Calculations on cobalt iron fluoride (CoFeF6) [P2_1/c, no. 14] with GGA-PBE yield a formation energy of -2.0 eV atom⁻¹.

With GGA-PBE, we obtain for rubidium cobalt oxide (RbCoO2) [R-3m, no. 166] a rigidity modulus of 73 GPa and a modulus of elasticity in tension of 183 GPa.

With r²SCAN, we obtain for vanadium ruthenium beryllium arsenide (V2Ru4BeAs) [P4/mmm, no. 123] a compression modulus of 257 GPa.

With r²SCAN, we obtain for KAgO [P42/mmc] a formation energy of -0.8 eV atom⁻¹.

With r2SCAN+rVV10, we obtain for mercury palladium sulfide (HgPdS2) [Pnnm, no. 58] a formation energy of -0.3 eV atom⁻¹.

With GGA-PBEsol, we obtain for K2P4O11 [C2, no. 5] a volume of 16 Å³ per atom.

Calculations on ZrBi intermetallic [P6_3/mmc, no. 194] with r²SCAN yield a volume of 27 Å³ per atom. Measurements on ZrBi (Cmcm) find a volume of 24.80 Å³/atom (293 K, diffraction).

Calculations on MgAg3Au2 intermetallic [R32, no. 155] with r²SCAN yield a volume of 17 Å³ per atom.